Calculated properties

Crystal, Space group, System, Functional, Remark, Result, experiment
KInSe2, "I-4m2, tetragonal", -, r2SCAN, -, volume 29.6 Å³/atom, KInSe2 (C2/c): volume 31.17 Å³/atom (diffraction)
AuZn, "P4/nmm, tetragonal", in the AuAl lattice, PBEsol, -, density of states within about 0.4 eV of the Fermi level 0.331 states/eV per atom, -
MgMnNi4Au2N2, I4/mmm, -2% biaxial strain in the (100) plane, HSE03, not the ground state, magnetic moment 0.56 μB/atom, -
ZrTa2Rh9, "P-3m1, trigonal", uniaxially strained by -1% along [11-20], PBEsol, -, volume 14.4 Å³/atom, -
LaIrH6, "R-3m, rhombohedral", (11-20)-plane biaxial strain: -1.2%, vdW-DF-cx, -, volume 8.9 Å³/atom, -
Ca2AuO2Br, "R-3m, rhombohedral", (0001)-plane biaxial strain: -1.5%, PBEsol, -, lowest optical phonon at the zone centre (negative if imaginary) 71.29 cm⁻¹; mean electronic relative permittivity 4.519; long-wavelength refractive index (mean over directions) 2.126; birefringence (extraordinary less ordinary index) -0.074, -
In3N2, R-3m, -, vdW-DF3-opt1, -, formation energy 0.14 eV/atom, -
Cd2Hg2SeTe3, P3m1, -, PBEsol, -, lowest optical phonon at the zone centre (negative if imaginary) 19.98 cm⁻¹; lattice thermal conductivity across the c axis at 300 K 1.386 W/(m K), -
Al2Ga2NAs3, Cm, -, r2SCAN, -, formation energy -0.46 eV/atom, -
rock salt calcium telluride, "Fm-3m, cubic", (001)-plane biaxial strain: -1.2%, PBEsol+D3(BJ), -, "energy relative to the unstrained cell 3.674 meV/atom; mean in-plane stress, positive in tension -1.554 GPa", -
ordered AlAs0.8Sb0.2, "I-4m2, tetragonal", uniaxially strained by -1% along [001], GFN1-xTB (tight binding), -, "energy relative to the unstrained cell 0.307 meV/atom; uniaxial stress, positive in tension -0.421 GPa", -
Cs2Cd2SPo2, "C2/m, monoclinic", uniaxially strained by +3% along [001], PBEsol, -, lowest optical phonon at the zone centre (negative if imaginary) 29.15 cm⁻¹, -
lutetium oxysulfide, "P6_3/mmc, hexagonal", -, sX-LDA, -, theoretical smallest direct gap 3.598 eV, "Lu2O2S (P-3m1): band gap 4.48 eV (powder, diffuse reflectance)"
La2Ru4ZnGe3, P-4m2, -, HSEsol, -, volume 18.0 Å³/atom, -
tantalum monoboride, "Cmcm, orthorhombic", "+1.5% strain along [001], no Poisson relaxation", r2SCAN, without LO-TO splitting, highest zone-center phonon 583 cm-1, -
Cu3Co, "R-3m, rhombohedral", -, PBEsol, -, elastic constant C33 384.4 GPa; elastic constant C44 37.65 GPa; largest spin moment on one atom 1.425 μB, -
Y2ZrIr3, "P-3m1, trigonal", -, N12, -, volume 18.8 Å³/atom, -
YWF6, Fm-3m, -, OFR2, -, density of states within about 0.2 eV of the Fermi level 1.647 states/eV per atom, -
Fr2KLuI6, "Fm-3m, cubic", -, PBEsol, -, elastic constant C11 30.11 GPa; elastic constant C12 3.40 GPa; elastic constant C44 -0.81 GPa, -
In2GaP3, "I-4m2, tetragonal", "(001) plane strained biaxially by -2.25%, remaining dimensions unchanged", r2SCAN, -, theoretical band gap 1.46 eV, -
Cs2TiCl4Br2, "C2/m, monoclinic", -, PBEsol, doubtful, electron effective mass 2.61 m_e, -
NaAg2BiCl6, "R3, rhombohedral", -, PBEsol, -, shear modulus (Hill average) 6.07 GPa; Young's modulus (Hill average) 17.11 GPa; elastic constant C11 41.56 GPa; elastic constant C12 29.87 GPa; elastic constant C13 26.81 GPa; elastic constant C33 35.31 GPa, -
Ba2PbSnSe3S, "Pm, monoclinic", uniaxially strained by -1% along [001], HSE06, -, theoretical band gap 1.84 eV, -
SrPdP, "I4_1md, tetragonal", -, LDA, -, elastic constant C33 178.8 GPa; elastic constant C44 41.63 GPa; Poisson's ratio (Hill average) 0.313; longitudinal speed of sound in a polycrystal 4.917 km/s; transverse speed of sound in a polycrystal 2.566 km/s; elastic Debye temperature 311.5 K, -